First-principles data

With r²SCAN, we obtain for Au4 Ru1 Y5 in P4/mmm a Fermi-level density of states g(EF) in the presence of SOC of 0.55 per eV per atom. Calculations on Cu5Au6Ga in P2/m with r²SCAN yield a volume per atom of 14.8 A^3/atom. Calculations on Fe4 Ge2 Y1 in P4_2/mnm with r²SCAN yield a μ_Y of -0.16 μ_B, a μ_Fe of 2.70 μ_B and a μ_Ge of -0.07 μ_B. Experiment gives Fe4 Ge2 Y1 (Pnnm) an ordered moment of 0.63 μB (polycrystal, for Fe, 1.5 K, neutron powder diffraction). Calculations on Ir1 S1 Si1 in P2_1 with HSE yield a calculated VBM–CBM gap of 1.63 eV.